{"formula": "Hf₃VO₈", "sg": "P4̄m2, tetragonal", "xc": "r²SCAN", "net magnetic moment μ [Bohr magnetons per atom]": 0.08}
{"formula": "Zr₂SnMoTe₈", "sg": "P2/m, monoclinic", "xc": "SCAN", "remark": "not the ground state", "net magnetic moment μ [Bohr magnetons per atom]": 0.11}
{"formula": "NiFe", "sg": "P-6m2", "case": "+3% shear strain between [1-100] and [0001]", "xc": "TPSS", "net magnetic moment μ [Bohr magnetons per atom]": 1.57, "measured": "unstrained Fe0.5Ni0.5 (alloy, Fm-3m): saturation moment per atom 1.65 μB (magnetisation)"}
{"formula": "cubic AlV₂O₄", "case": "started as Fd-3m", "xc": "WC", "net magnetic moment μ [Bohr magnetons per atom]": 0.58}
{"formula": "SrMnO₃", "sg": "I4/mcm, tetragonal", "xc": "HSE06", "net magnetic moment μ [Bohr magnetons per atom]": 0.00}
{"formula": "LaMn₂Ge₂", "sg": "I4/mmm, tetragonal", "xc": "WC", "net magnetic moment μ [Bohr magnetons per atom]": 0.83, "measured": "saturation moment per atom 0.62 μB (single crystal, 0 K, magnetization)"}
{"formula": "Ni₅In₄Sn₃", "sg": "I4mm, tetragonal", "xc": "PBE", "net magnetic moment μ [Bohr magnetons per atom]": 0.00}
{"formula": "Li₂NiTa₂O₇", "sg": "Cmcm, orthorhombic", "xc": "r²SCAN", "net magnetic moment μ [Bohr magnetons per atom]": 0.00}